Simulation summary

monoclinic Al2B4N5As (Cm); rVV10; d_avg (As site to first-shell neighbours): 2.075 Å
AgVP2 (R-3m); PET-OMat-S (machine-learned potential) (remark: without LO-TO splitting); highest phonon wavenumber at q = 0 (without LO–TO splitting): 376 1/cm
TiNb2TaC4 (P2/m); DFT (PBE); distance from titanium to the closest atom in its first coordination shell: 2.203 Å; distance from Ti to its farthest first-shell neighbor: 2.206 Å
rhombohedral MgI2 (R-3m), +3% biaxial strain parallel to (0001), zero out-of-plane strain; PBE+D3(BJ); strain energy Es: 10.57 meV/atom; mean biaxial stress (tension positive): 1.629 GPa
cubic ordered Mg0.5Cd0.5Ga2O4 (F-43m), uniaxial ε_[110] = +2%, ε⊥ = 0; GFN1-xTB (tight binding); strain energy Es: 2.021 meV/atom; uniaxial stress (tension positive): 2.747 GPa
MoSSe (P63mc), -0.8% uniaxial strain along [1-100]; TASK (remark: doubtful); electron effective mass: 0.56 m0
ZrTiS6, sheet, +1.5% biaxial strain in its plane; PET-OMAD-S+D3(BJ) (machine-learned potential); strain energy Es: 3.747 meV/atom; mean normal membrane stress (tension positive): 1.827 N/m
orthorhombic Si2N2O (Cmc21); DFT (PBE); electron effective mass: 0.45 m0
tetragonal GdAsO4 (I41/amd); PBE+U; formation energy per atom: -2.81 eV/atom
Co2Au2In3Al3 (Pm), +2.4% biaxial strain in the (001) plane; DFT-LDA; average volume per atom: 17.3 Å³/atom
rhombohedral ordered Mg0.5Zn0.5O (R3m); DFT (PBEsol); single-crystal elastic constant C33: 223.6 GPa; single-crystal elastic constant C44: 36.22 GPa
2H-WTe2; rev-vdW-DF2; electron effective mass: 0.42 m0
fcc Ag; SCC-DFTB (tight binding); average volume per atom: 19.3 Å³/atom [lab value: volume 16.87 Å³/atom (diffraction)]
CuAu-ordered GaAs0.5P0.5, -4.5% biaxial strain parallel to (001), zero out-of-plane strain; DFT (PBEsol); electron effective mass: 0.30 m0
zinc-blende CdSe (F-43m); AM05+SOC; calculated band gap: 0.41 eV [lab value: band gap 1.7 eV (sphalerite, 300 K, direct)]
orthorhombic Ga3Al3P5As (Pmm2); PBE+D3(BJ); harmonic average of the effective mass of holes over crystal directions: 0.273 m0